First-principles data

PET-OMat-S (machine-learned potential) predicts that orthorhombic Li2Rb2SeS [Pmm2, orthorhombic] (3/3 superlattice) has a ΔHf of -1.19 eV atom⁻¹.
GGA-PBEsol gives PdAuSn8 [C222] a volume per atom of 24.2 Å3/atom.
GGA-PBE gives trigonal AuAg [P3m1, trigonal] (4/4 superlattice) a calculated band gap Eg of 0.00 eV.
GGA-PBE predicts that cubic Fe4AlZr [F-43m, cubic] (1/1 superlattice) (remark: doubtful: it includes the strain energy of another functional's geometry) has a ΔHf of -0.27 eV atom⁻¹.
vdW-DF predicts that a freestanding sheet of VTeSe (remark: doubtful: it includes the strain energy of another functional's geometry) has a ΔHf of -0.35 eV atom⁻¹.
LDA gives a freestanding sheet of BiScSe2Te (remark: doubtful: it includes the strain energy of another functional's geometry) a ΔHf of -0.88 eV atom⁻¹.
In the lab, Rb2SnCl6 (Fm-3m) shows a formation enthalpy of -1529 kJ/mol (powder, 298 K, solution calorimetry). r²SCAN predicts that vacancy-ordered double perovskite Rb2SnCl6 [Fm-3m] (remark: doubtful: it includes the strain energy of another functional's geometry) has a ΔHf of -1.76 eV atom⁻¹.
GGA-PBEsol gives Ga3SbPAs [Pmm2] (1 + 1 superlattice) a volume per atom of 23.6 Å3/atom.
r²SCAN predicts that orthorhombic ZnCd2Pt [Pmm2, orthorhombic] has a ΔHf of -0.21 eV atom⁻¹.
LDA predicts that a sheet of CdF2 (two layers, turned 180°, F over F) has an adhesion energy between the two layers of 0.078 J/m2.
HSE gives orthorhombic ZnGeAsP [I2_12_12_1, orthorhombic] (1/1 superlattice) a calculated band gap Eg of 1.66 eV.
PBE+D3 gives a freestanding sheet of SbBiSeTe2 (bilayer, parallel stacking, Te over Te) an adhesion energy between the two layers of 0.209 J/m2.
r²SCAN gives LiBiTe2 [I41/amd] a volume per atom of 30.1 Å3/atom.
rigid-ion Morse (force field) gives orthorhombic SnTiO4 [Cmmm, orthorhombic] (1/1 superlattice) a volume per atom of 11.2 Å3/atom.
GGA-PBEsol predicts that orthorhombic Ni4PtPdFe2 [Pmm2, orthorhombic] (1/1 superlattice) has a calculated band gap Eg of 0.00 eV.
HSE predicts that a sheet of MoSTe (two layers, parallel, Te over a hollow) (remark: doubtful) has an E_vac − E_VBM of 6.22 eV.